{"compound": "CuSnAs2", "space_group": "I-42d, No. 122", "method": "DFT-PBEsol", "volume [Å³/atom]": 23.5}
{"compound": "MgC2", "space_group": "P4_2/mnm, No. 136", "system": "+0.5% biaxial strain in the (001) plane", "method": "PET-OMat-S (machine-learned potential)", "volume [Å³/atom]": 13.0}
{"compound": "Si4GeSn3", "space_group": "P-43m, No. 215", "method": "DFT-PBEsol", "volume [Å³/atom]": 25.5}
{"compound": "α-Ta2C", "space_group": "P-3m1, No. 164", "system": "+0.8% biaxial strain in the (11-20) plane", "method": "SCAN+rVV10", "volume [Å³/atom]": 13.7, "measured": "unstrained Ta2C (P-3m1): volume = 13.77 Å³/atom (293 K, diffraction)"}
{"compound": "In5P3Sb2", "space_group": "I-4m2, No. 119", "method": "vdW-DF-C09", "volume [Å³/atom]": 29.5}
{"compound": "TiMnCoSn", "space_group": "F-43m, No. 216", "system": "+1.5% biaxial strain in the (001) plane", "method": "hybrid DFT (HSE06)", "volume [Å³/atom]": 13.8}
{"compound": "CaMg2Cu4", "space_group": "I4/mmm, No. 139", "method": "PET-OMAD-S (machine-learned potential)", "volume [Å³/atom]": 16.5}
{"compound": "K2AuBr2Cl2", "space_group": "Cmmm, No. 65", "method": "vdW-DF3-opt1", "volume [Å³/atom]": 29.6}
{"compound": "GaAs", "space_group": "Cmc2_1, No. 36", "method": "DFT (LDA)", "volume [Å³/atom]": 22.2, "measured": "GaAs (F-43m): volume = 22.59 Å³/atom (diffraction)"}
{"compound": "ZrSnO4", "space_group": "Cmmm, No. 65", "system": "at 4 GPa", "method": "DFT-PBEsol", "volume [Å³/atom]": 12.2}
{"compound": "SnSi3O8", "space_group": "P2/m, No. 10", "method": "PET-OMAD-S (machine-learned potential)", "volume [Å³/atom]": 8.9}
{"compound": "A15 Mo3Sn", "space_group": "Pm-3n, No. 223", "method": "DFT-PBEsol", "volume [Å³/atom]": 16.2}